Crystal & Symmetry & System & Theory & Remark & Result & expt. \\
\hline
AgInNCl & R3m & - & LAK & doubtful: the gap is so narrow that the bands may be inverted & hole effective mass m$_h$* harmonically averaged over directions 0.141 m_0 & - \\
CaCdCo$_5$Zn$_5$ & P3m1 & - & MACE-MPA-0 (machine-learned potential) & - & bulk elastic modulus 91 GPa & - \\
antiferrodistortive O$_3$SrTi & - & - & r2SCAN & - & calculated minimum direct band gap 2.308 eV & band gap 3.2 eV (single crystal, 4.2 K, spectroscopic ellipsometry) \\
NiCo5Pd2 & P3m1 & - & LDA & - & average volume per atom 11.2 Å³ per atom & - \\
CoRu$_7$ & Amm2 & +0.5% uniaxial strain along [001] & PBEsol & - & average volume per atom 13.0 Å³ per atom & - \\
AuGaSeTe & R3m & -0.5% biaxial strain in the (0001) plane & AM05 & - & average volume per atom 28.1 Å³ per atom & - \\
Co$_8$Nb$_2$TaW & R3m & no spin & PBE & - & average volume per atom 12.5 Å³ per atom & - \\
NbP & I4$_1$md & - & rev-vdW-DF2 & - & average volume per atom 16.0 Å³ per atom & - \\
Sc2InGaS6 & R3 & - & PBE & - & electron effective mass 0.55 m_0 & - \\
HgSeTeZn & R3m & - & PBEsol & - & density of states within about 0.2 eV of the Fermi energy 0.504 states/eV per atom; Fermi velocity averaged over the Fermi surface 5.616 10⁵ m/s & - \\
Ge$_3$Si$_{13}$ & Pm & +0.75% biaxial strain in the (001) plane & PBE & - & maximum distance from Ge to its first-shell neighbors 2.436 angstrom; ε$_⊥$ (normal to the (001) plane) -0.285 % & - \\
Bi$_3$Ni$_4$Sb & P-6m2 & +3% uniaxial strain along [1-100] & PBEsol & - & average transverse strain -1.000 % & - \\
Cr$_3$GaO & Pm-3m & at 15 GPa & vdW-DF-cx & - & average volume per atom 10.4 Å³ per atom & - \\
Ba$_2$O$_6$SnTi & Fm-3m & at 6 GPa & rSCAN & - & calculated minimum direct band gap 3.609 eV & - \\
C$_2$HfTa & R-3m & - & WC & - & density of states within about 0.2 eV of the Fermi energy 0.285 states/eV per atom; Fermi velocity averaged over the Fermi surface 7.348 10⁵ m/s & - \\
GeN$_8$Si$_3$Sn$_2$ & Pm & - & PBE & - & electron effective mass 0.32 m_0 & - \\
CoPt & Pm-3m & - & EAM (force field) & - & average volume per atom 12.4 Å³ per atom & CoPt (P4/mmm): volume 13.34 Å³/atom (diffraction) \\
3R graphite (C) & - & started as C2/m & LDA & - & elastic tensor component C$_{44}$ 6.16 GPa; E − E(R-3m, form 1) 0.000 meV atom⁻¹; Hill-averaged Poisson ratio 0.212 & C (diamond, Fd-3m): Poisson's ratio 0.07 (298 K) \\
W3MoS6Se2 & P3m1 & - & PBE+D3(BJ) & - & average volume per atom 17.9 Å³ per atom & - \\
O$_5$Sr$_2$W & Pnma & - & PBE & - & lattice parameter a 7.330 angstrom; b 5.600 angstrom; lattice parameter c 11.05 angstrom; ρ 6.428 g cm⁻³; average nearest-neighbor distance ⟨d$_{NN}$⟩ 2.060 angstrom & - \\
C$_4$Ti$_2$WZr & R-3m & - & r2SCAN & - & density of states within about 0.2 eV of the Fermi energy 0.244 states/eV per atom & - \\
B33 NiZr & Cmcm & -2.4% biaxial strain in the (001) plane, other dimensions held & PET-OMAD-S (machine-learned potential) & - & energy difference ΔE with respect to the unstrained lattice 16.67 meV atom⁻¹; average in-plane stress (tensile positive) -7.307 GPa & - \\
PdSn$_4$ & Ccce & - & PBE & doubtful & density of states within about 0.2 eV of the Fermi energy 0.332 states/eV per atom & - \\
Ge$_2$HfO$_8$Sn & I-4m2 & - & PBE & - & average volume per atom 12.0 Å³ per atom & - \\
CoMo$_2$S$_4$ & C2/m & - & PBE & - & density of states within about 0.2 eV of the Fermi energy 0.516 states/eV per atom & - \\
O$_6$Si$_2$Sn & C222 & at 4 GPa & r2SCAN & - & calculated minimum direct band gap 3.883 eV & - \\
GaAl3PAs3 & Cm & - & PBE & doubtful & electron effective mass 0.12 m_0 & - \\
LaSnZn & Ima2 & - & PBEsol & - & maximum distance from Zn to its first-shell neighbors 2.690 angstrom & - \\
As$_2$In$_5$P$_2$Sb & I-4m2 & - & GFN1-xTB (tight binding) & - & average volume per atom 28.6 Å³ per atom & - \\
cubic AlLaO$_3$ & - & +2% biaxial strain in the (001) plane & revPBE+D3(BJ) & without LO-TO splitting & ω$_{max}$(Γ) 718 cm⁻¹ & - \\
Fe2OTe & - & sheet & revPBE & doubtful: the cells may differ in a second way, such as a distortion that only some of them made, so their differences needn't come from the stated change & work function φ 4.39 eV & - \\
wurtzite GaSb & - & at 2 GPa & PET-OMAD-S (machine-learned potential) & - & H − H(R-3m) -194.0 meV atom⁻¹ & - \\